{"compound": "Rh₅Pt₃", "space_group": "P4/mmm", "system": "(110) surface, 5.7 Å film", "method": "PBEsol", "calculated energy gap [eV]": 0.00}
{"compound": "KMnCl3", "space_group": "P4/mbm", "system": "(101) surface, 8.1 Å film", "method": "SCAN+rVV10", "remark": "not the ground state", "maximum local spin moment [Bohr magnetons]": 4.481}
{"compound": "MoNi₃", "space_group": "P6₃/mmc", "system": "point defect V_Ni[0], 24-atom cell", "method": "r²SCAN", "mean radial shift ⟨Δr⟩ of the defect's first neighbours (negative if inward) [Å]": -0.022, "displacement d_max of the most displaced host atom [Å]": 0.096}
{"compound": "CsKOs₂F₁₂", "space_group": "R3̄m", "method": "HSE06", "strong-absorption onset (α = 10 μm⁻¹) [eV]": 6.124, "R at 589 nm [%]": 5.118, "refractive index at 589 nm": 1.585, "imaginary part of the refractive index at 589 nm": 0.000, "refractive index at 193 nm": 2.587, "imaginary part of the refractive index at 193 nm": 0.902}
{"compound": "Cs₂HgF₅", "space_group": "P4/mmm", "system": "point defect V_F[0] (6-fold site), 32-atom cell", "method": "BEEF-vdW", "density of electronic states g(E) within roughly 0.4 eV on either side of the Fermi level [states/eV per atom]": 0.400}
{"compound": "chalcopyrite CuAlS2", "space_group": "I-42d", "system": "Sn substituting for Cu, 1 in 10", "expt.": "undoped CuAlS2 (chalcopyrite, I-42d): band gap = 3.49 eV (direct)", "method": "optB86b-vdW", "remark": "doubtful: the moment doesn't fit the electron count, so bands are partly filled on this k-mesh", "calculated max. energy gap near EF [eV]": 1.425, "calculated E_LUMO − E_HOMO [eV]": 0.000}
{"compound": "Ba₂ScRuO₆", "space_group": "Fm3̄m", "expt.": "ordered moment = 2.04 μB (for Ru, 3 K, neutron powder diffraction)", "method": "PBEsol", "remark": "not the ground state; doubtful: the moment doesn't fit the electron count, so bands are partly filled on this k-mesh", "density of electronic states g(E) within roughly 0.4 eV on either side of the Fermi level [states/eV per atom]": 0.289, "spin polarisation near the Fermi level [%]": 36.50, "maximum local spin moment [Bohr magnetons]": 1.471}
{"compound": "Pd₆Cu₂Ge", "space_group": "C2/m", "system": "(100) surface, 8.0 Å film", "method": "r2SCAN+SOC", "remark": "doubtful", "density of electronic states g(E) within roughly 0.2 eV on either side of the Fermi level [states/eV per atom]": 0.569}
{"compound": "TiSnS3Se", "system": "sheet", "method": "HISS", "remark": "doubtful", "ionization energy [eV]": 7.00}
{"compound": "LaPdGe₂", "space_group": "Cmcm", "system": "(001) surface, 4.4 Å film", "method": "PBEsol", "electron work function [eV]": 4.03}
{"compound": "Na₂AcYS₄", "space_group": "P2/m", "system": "point defect Cl_S (next to 2 Ac, 3 Na and 1 Y), 1 in 16", "method": "r²SCAN", "a-axis lattice constant [Å]": 7.089, "b [Å]": 4.141, "c-axis lattice parameter [Å]": 7.228, "average distance from the dopant site to its 6 nearest neighbors [Å]": 3.035, "volume change per atom [%]": -0.625}
{"compound": "TiVSi", "space_group": "P4/nmm", "method": "optB86b-vdW", "density of electronic states g(E) within roughly 0.4 eV on either side of the Fermi level [states/eV per atom]": 0.617}
{"compound": "Pd₂Ge", "space_group": "P31m", "method": "HISS", "density of electronic states g(E) within roughly 0.4 eV on either side of the Fermi level [states/eV per atom]": 0.169}
{"compound": "Cr₃N", "space_group": "P6₃22", "system": "(112̄0) surface, 4.6 Å film", "method": "r²SCAN", "average nearest-neighbour interatomic distance [Å]": 1.902, "distance between the top and bottom atomic planes of the slab [Å]": 3.289, "shortest interatomic distance [Å]": 1.846}
{"compound": "MgRh₄Ge₆", "space_group": "I4̄2m", "method": "r2SCAN+SOC", "remark": "doubtful: it includes the strain energy of another functional's geometry", "ΔEf [eV per atom]": -0.45}
{"compound": "Ti₃CN₂", "space_group": "P2₁/m", "system": "point defect Ge_C, 1 in 4", "method": "PET-OMAD-S (machine-learned potential)", "energy of substitution [eV]": 4.31}
{"compound": "PdNi₅Se₈", "space_group": "I4̄m2", "system": "point defect Se_Ni[0] (6-fold site), 28-atom cell, from the pure elements", "method": "r²SCAN", "formation enthalpy [eV]": 2.53}
{"compound": "Ti₅Ru₆Al", "space_group": "Immm", "method": "r²SCAN", "ΔEf [eV per atom]": -0.87}
{"compound": "La₂Rh₄AlGe₃", "space_group": "P4̄m2", "system": "point defect V_Rh[0] (site 3 of 3), 30-atom cell", "method": "rev-vdW-DF2", "density of electronic states g(E) within roughly 0.4 eV on either side of the Fermi level [states/eV per atom]": 0.612}
{"compound": "AlSiP3", "space_group": "Pnma", "expt.": "volume = 17.61 Å³/atom (diffraction)", "method": "r²SCAN", "volume per atom [Å³/atom]": 17.7}
{"compound": "InSe₂", "system": "point defect V_In[0] in a sheet, 24-atom cell", "method": "HSE06", "calculated max. energy gap near EF [eV]": 0.805, "calculated E_LUMO − E_HOMO [eV]": 0.000}
{"compound": "CePdCd", "space_group": "P6̄2m", "system": "(101̄0) surface, 13.1 Å film", "method": "PBEsol", "maximum local spin moment [Bohr magnetons]": 0.984}
{"compound": "La₆In₂CO", "space_group": "Fm3̄m", "system": "point defect Zn_In, 1 in 8", "method": "r²SCAN", "a-axis lattice constant [Å]": 10.33, "average distance from the dopant site to its 12 nearest neighbors [Å]": 3.629, "volume change per atom [%]": -0.397}
{"compound": "FeF3", "space_group": "I41/amd", "system": "Pb substituting for Fe, 1 in 8", "method": "mBEEF", "total spin moment per cell [Bohr magnetons]": 4, "maximum local spin moment [Bohr magnetons]": 4.270}
{"compound": "In2Ga3AsSb4", "space_group": "Imm2", "system": "(100) surface, 8.7 Å film", "method": "HSE06", "calculated minimum direct energy gap [eV]": 1.151}
{"compound": "Hf₅ZrRu₆", "space_group": "Cmmm", "system": "(010) surface, 13.6 Å film", "method": "GAM", "electron work function [eV]": 4.11}
{"compound": "Zn₅S₄Se", "space_group": "I4̄m2", "system": "(100) surface, 7.7 Å film", "method": "HSE06", "ionization energy [eV]": 6.55}
{"compound": "FePtPdNi", "space_group": "R3m", "system": "(112̄0) surface, 6.7 Å film", "method": "r²SCAN", "electron work function [eV]": 4.51}
{"compound": "Pt₅CuP", "space_group": "P4/mmm", "system": "point defect Cu_Pt[0] (11-fold site), 28-atom cell", "method": "r²SCAN", "mean radial shift ⟨Δr⟩ of the defect's first neighbours (negative if inward) [Å]": 0.018, "displacement d_max of the most displaced host atom [Å]": 0.076}
{"compound": "Pd₃Se₄", "space_group": "P1̄", "system": "point defect Te_Se (5-fold site), 1 in 20", "method": "r²SCAN", "density of electronic states g(E) within roughly 0.4 eV on either side of the Fermi level [states/eV per atom]": 0.463}
{"compound": "MgPt₉Al₂", "space_group": "P4/mmm", "system": "point defect V_Pt[0] (site 1 of 4), 48-atom cell", "method": "r2SCAN+SOC", "density of electronic states g(E) within roughly 0.4 eV on either side of the Fermi level [states/eV per atom]": 0.640}
{"compound": "CoAgAl₂", "space_group": "P3̄m1", "system": "(101̄0) surface, 9.8 Å film", "method": "PBEsol+SOC", "calculated energy gap [eV]": 0.00}